DFT results

orthorhombic Co1 Ta1 Te5 in Cmcm, orthorhombic by DFT-PBEsol → computed energy band gap 0.00 eV
hexagonal Cu5 In1(10-10) surface in P-62m, hexagonal, film 15.9 angstroms in thickness by DFT-PBEsol → E$_{vac}$ − E$_F$ 4.53 eV
orthorhombic Ba1 O6 Sr1 Zr2 in Imm2, orthorhombic by vdW-DF-cx → heat of formation -3.59 eV/atom
tetragonal Mo1 Nb2 Zn1 in P4/mmm, tetragonal, hafnium at the niobium position, 1 out of 16 by PET-MAD-S 1.6 (machine-learned potential) → substitutional energy -0.31 eV
monoclinic O8 Sr1 Te1 V2 in C2/m, monoclinic by PET-OMat-S (machine-learned potential) → cell volume per atom 16.5 Å³ per atom [measured: O8 Sr1 Te1 V2 (P-1): volume 14.86 Å³/atom (293 K, diffraction)]
trigonal Ni3 Zn2 Zr1(10-10) surface in P-3m1, trigonal, film 3.6 angstroms in thickness by r2SCAN+rVV10 → DOS near E$_F$ (about ±0.2 eV) 0.404 states/eV per atom
trigonal Cu2 Li14 O9 in P-3, trigonal by DFT-PBEsol → heat of formation -1.61 eV/atom
trigonal Se8 Sn3 W1 in P-3m1, trigonal by optB88-vdW (remark: doubtful: it includes the strain energy of another functional's geometry) → heat of formation -0.26 eV/atom
Pd2Ag5 in C2/c, (001) surface, 3.7 Å film by DFT (r2SCAN) → surface energy σ 1.34 J m⁻²
triclinic C7 Hf5 Ti2 in P-1, triclinic, phosphorus at the carbon position (site 2 of 4), 1 out of 14 by MS-PBEl (remark: doubtful: it includes the strain energy of another functional's geometry) → substitutional energy 0.89 eV
rhombohedral H1 La1 O1 in R-3m, rhombohedral, neutral vacancy on the lanthanum sublattice, supercell of 24 atoms by MVS → net magnetic moment of the simulation cell (spin only) 1.002 μB, highest spin magnetic moment among all atomic sites 0.048 μB
monoclinic Cu2 Fr1 Rb1 Te2(010) surface in Cm, monoclinic, film 6.5 angstroms in thickness by hybrid DFT (HSE06) → computed smallest direct gap 2.216 eV
Ge2 Ir1 La1, (001) surface slab, film thickness ~9 Å by optB86b-vdW → E$_{vac}$ − E$_F$ 4.16 eV
trigonal Ge1 Si4 Sn3 in P3m1, trigonal, neutral germanium-on-silicon antisite defect (site 2 of 4), supercell of 32 atoms by DFT (r2SCAN) → average outward displacement of the defect's nearest neighbors 0.037 Å, maximum atomic displacement in the host lattice 0.042 Å
Au5 Sr1 Zn1, (100) surface slab, film thickness ~11 Å by DFT-PBEsol → E$_{vac}$ − E$_F$ 4.58 eV
Sc3Rh4Ga in R-3m, Cu substituting for Rh (8-fold site), 1 in 16 by MS1 → DOS near E$_F$ (about ±0.4 eV) 0.361 states/eV per atom
orthorhombic Al1 Ni2 Si3 in C222$_1$, orthorhombic by HSEsol+SOC → DOS near E$_F$ (about ±0.4 eV) 0.154 states/eV per atom
tetragonal Cr1 Pt12 Ti3 in P4/mmm, tetragonal, neutral vacancy on the titanium sublattice (site 1 of 2), 32-atom host supercell, chemical potentials taken from the elemental phases by PET-OMat-S (machine-learned potential) → E$_f$ 3.42 eV
trigonal Cl6 In1 Rb1 Sn1(11-20) surface in P312, trigonal, film 10.6 angstroms in thickness by DFT-PBEsol → surface energy σ 0.11 J m⁻²
orthorhombic Pd2 W1(100) surface in Immm, orthorhombic, film 6.9 angstroms in thickness by r2SCAN+SOC (remark: doubtful: it includes the strain energy of another functional's geometry) → surface energy σ 2.55 J m⁻²
K4Ba4Hg4BiSb3 in P-43m by DFT (LDA) (remark: doubtful: it includes the strain energy of another functional's geometry) → heat of formation -0.65 eV/atom
rhombohedral Ag3 Cu1 F8 in R-3m, rhombohedral, cadmium at the copper position, 1 out of 4 by DFT (r2SCAN) → a-axis length 7.498 Å, unit-cell parameter c 9.527 Å, mean distance between the dopant and its 6 nearest neighbours 2.197 Å, atomic volume change ΔΩ/Ω$_0$ 1.938 %
triclinic N1 O1 Ti10 in P-1, triclinic by hybrid DFT (HSE06) (remark: doubtful: it includes the strain energy of another functional's geometry) → excess enthalpy over a mechanical mixture of C2/c Ti$_5$O and C2/c Ti$_5$N -3.647 meV per atom
monoclinic Cl2 Ni3 O10 Se4 in C2/m, monoclinic, iron at the nickel position (site 1 of 2), x_Fe = 16.7% by DFT (r2SCAN) (remark: not the ground state) → computed energy of the lowest unoccupied state relative to the highest occupied state 0.785 eV